Calculated properties

1. AlSnTe3 [P-31m]: rVV10 formation energy per atom -0.19 eV atom⁻¹
2. cubic magnesium orthogermanate [Fd-3m, No. 227], +1.5% axial strain in the [001] direction: HSE volume 10.1 Å3/atom; vs expt.: unstrained Mg2GeO4 (Fd-3m): volume 10.01 Å³/atom (diffraction)
3. orthorhombic IrRu3 [Pmm2, No. 25]: r²SCAN average DOS within approximately ±0.2 eV of the Fermi level 0.800 states/eV per atom, ħω_p (directional average) 8.273 eV, direction-averaged resistivity scaling figure of merit (ρ0λ) 5.006 10⁻¹⁶ Ω m², energy per atom referenced to the P63/mmc structure 7.94 meV atom⁻¹
4. TaRu3RhAl3 [Amm2]: GGA-PBEsol bulk resistivity at room temperature 10.9 μΩ·cm
5. hexagonal CuLaSi [P6_3/mmc, No. 194], -4.5% axial strain in the [11-20] direction: r²SCAN volume 21.2 Å3/atom; vs expt.: unstrained CuLaSi (P63/mmc): volume 21.41 Å³/atom (diffraction)
6. trigonal Hg6SSe2Te3 [P3m1, No. 156]: r²SCAN (remark: without LO-TO splitting) highest phonon wavenumber at q = 0 (without LO–TO splitting) 238 cm⁻¹
7. cubic NbAg3S4 [P-43m, No. 215]: vdW-DF effective mass of electrons 1.41 m₀
8. RbMg4Sb3 [P4/mmm]: vdW-DF2 B0 21 GPa
9. monoclinic ordered Hf0.25Zr0.75Al [Cm, No. 8]: GGA-PBEsol (remark: without LO-TO splitting) highest phonon wavenumber at q = 0 (without LO–TO splitting) 394 cm⁻¹
10. TiVS3Se [Cm]: r2SCAN+rVV10 formation energy per atom -1.27 eV atom⁻¹
11. Ag3Sb [Pmmn], +1.5% biaxial strain in the (010) plane: GGA-PBEsol min. optical phonon freq. at Γ (imag. as negative) 49.06 cm⁻¹
12. monoclinic NaC2Se2 [C2/m, No. 12]: GW (G₀W₀@PBEsol) calculated lowest direct band-gap energy E_dir 2.036 eV